Simulation summary

CsGeSe3 in P-1, on the lattice of CsSnSe3 by DSH => calculated band gap 2.53 eV
CrB4 (chromium tetraboride) in Immm, +0.8% uniaxial strain along [100] by HSE06 => calculated band gap 0.00 eV
InNbO4 (indium orthoniobate) in I-4m2 by PBEsol => calculated band gap 2.04 eV
Hg8SeTe7 in P-4m2 by r2SCAN+D3(BJ)-ATM => calculated band gap 0.00 eV
Mn2Fe2Ni in I4mm, -0.5% uniaxial strain along [001] by r2SCAN => calculated band gap 0.00 eV
ZnPb3Te4 in R3m by HSE06 => calculated band gap 1.07 eV
Zr6AuSn in Pm-3 by HSE06 => calculated band gap 0.00 eV
NaNiO2 in P21/c, +4.5% shear strain between [100] and [010] by HSE12s => calculated band gap 2.48 eV
MnZn3Te4 in P-42m, +0.8% biaxial strain in the (110) plane by r2SCAN => calculated band gap 1.72 eV
TlBiSe2 (thallium bismuth diselenide) in R3m by HISS => calculated band gap 0.94 eV
Ga3Al4As7 in R3m by OFR2 => calculated band gap 1.16 eV
CsRbSF6 in P3m1 by r2SCAN => calculated band gap 4.70 eV
alpha-molybdenum(IV) telluride, -1.5% uniaxial strain along [1-100] by HSE06 => calculated band gap 1.21 eV [expt.: unstrained MoTe2 (2H hexagonal, P63/mmc): band gap = 0.83 eV]
Mo3S3Se2Te in Cm, +1.5% biaxial strain in the (001) plane, other dimensions held by GFN1-xTB (tight binding) (remark: doubtful: it relaxed to a cell whose proportions differ from the given one's by over 8%) => calculated band gap 0.93 eV
PtAgCu3 in R3m, on the lattice of NiAgCu3 by LDA => calculated band gap 0.00 eV
PbZn3Te4 in P-43m by HISS+SOC => calculated band gap 0.58 eV
InAl2P2Bi in P3m1 by HSE06 => calculated band gap 0.00 eV
α-B in R-3m, -2.4% biaxial strain in the (0001) plane by PBEsol => calculated band gap 0.90 eV [expt.: B (β-rhombohedral, R-3m): band gap = 1.56 eV (from band scheme based on experiment)]
HfSe2 (hafnium(IV) selenide) in R-3m by HSE06+D3(BJ) => calculated band gap 1.04 eV [expt.: HfSe2 (1T): band gap = 1.1 eV (indirect)]
FeCo2Sn4 in I4/mmm by WC => calculated band gap 0.00 eV
PtPdCd in C2/m by optB86b-vdW => calculated band gap 0.00 eV
Pb3Zn2S4Te in R3m by EV93 => calculated band gap 0.00 eV
InS (indium(II) sulfide) in Pnnm, +0.8% biaxial strain in the (001) plane by PBEsol+D3(BJ) (remark: doubtful: the result may owe much to the strain of another method's geometry) => calculated band gap 1.35 eV [expt.: unstrained InS (orthorhombic, Pnnm): band gap = 1.9 eV]
ZnHg2SSe2 in Cmc21, on the lattice of CdHg2SSe2 by r2SCANh => calculated band gap 0.58 eV
Ta3NbTi2C6 in P3m1 by HISS => calculated band gap 0.00 eV
IrCuGa4 in I422 by PBEsol => calculated band gap 0.00 eV
MgCdZnS3 in Cm by HSE06 => calculated band gap 2.99 eV
Bi2Te2Se in Immm by TASK => calculated band gap 0.61 eV [expt.: Bi2Te2Se (R-3m): band gap = 0.3 eV (n-type)]
CrMo2Si in Ama2 by HSE12s+SOC => calculated band gap 0.00 eV
MoVSi2 in P2/m by LDA => calculated band gap 0.00 eV
Cu2MgSiS4 in I-42m by LDA => calculated band gap 1.74 eV [expt.: Cu2MgSiS4 (Pmn21): optical gap = 3.2 eV (at an unstated temperature, by diffuse reflectance)]
TaPt2 in Cmcm by optB88-vdW => calculated band gap 0.00 eV